cubic Ti₇WN₈ in #225 by r2SCAN meta-GGA => atomic volume 9.5 Å3/atom
rhombohedral Cu₄V₃O₈ in #146 by r2SCAN+U => atomic volume 11.3 Å3/atom
LiV2O4 in Fd-3m by DFT (PBEsol) => atomic volume 9.6 Å3/atom; vs observed: volume = 10.00 Å³/atom (295 K, diffraction)
hexagonal TiNb₃B₈ in #191 by r2SCAN meta-GGA => atomic volume 9.1 Å3/atom
orthorhombic Co₃ZrO₅ in #29 by r2SCAN+U => atomic volume 11.6 Å3/atom
monoclinic Sr₂VO₄F in #14 by r2SCAN meta-GGA => atomic volume 15.0 Å3/atom
trigonal In₅Al₇O₁₈ in #162 by HSE06 hybrid DFT => atomic volume 10.5 Å3/atom
orthorhombic Cu₂BeGeSe₄ in #31 by r2SCAN+rVV10 => atomic volume 20.0 Å3/atom
Ca3RuInP4 in Cm by r2SCAN meta-GGA => atomic volume 21.7 Å3/atom
monoclinic Sc₃MgSi in #14 by r2SCAN meta-GGA => atomic volume 21.9 Å3/atom
Zn2OSe in Pna21 by r2SCAN+rVV10 => atomic volume 16.2 Å3/atom
monoclinic ZrV₂O₆ in #14 by r2SCAN+U+rVV10 => atomic volume 10.2 Å3/atom
trigonal Hf₃P₄ in #164 by r2SCAN+rVV10 => atomic volume 18.8 Å3/atom
hexagonal Hf₃IrC₂ in #194 by r2SCAN meta-GGA => atomic volume 14.4 Å3/atom
orthorhombic LiBaCl₃ in #62 by r2SCAN0 => atomic volume 24.5 Å3/atom
monoclinic MnFeSc₂O₆ in #8 by r2SCAN+U => atomic volume 11.1 Å3/atom
VRu2B in P21/m by r2SCAN meta-GGA => atomic volume 11.4 Å3/atom
monoclinic RuAu₃P₃ in #6 by r2SCAN+rVV10 => atomic volume 16.4 Å3/atom
cubic Fr₂Te in #225 by r2SCAN meta-GGA => atomic volume 63.1 Å3/atom
cubic LiTiFeGa in #216 by r2SCAN meta-GGA => atomic volume 13.6 Å3/atom
trigonal LaMn₂SnBi₅ in #156 by r2SCAN+rVV10 => atomic volume 29.6 Å3/atom
orthorhombic MgNb₂O₆ in #60, spin-unpolarized by r2SCAN meta-GGA => atomic volume 11.5 Å3/atom; vs observed: MgNb2O6 (Pbcn): volume = 11.31 Å³/atom (diffraction)
Sc2Ni4Cu2Ga5 in Pm-3 by r2SCAN meta-GGA => atomic volume 13.7 Å3/atom
orthorhombic PtO(NO₃)₂ in #67 by r2SCAN+rVV10 => atomic volume 12.5 Å3/atom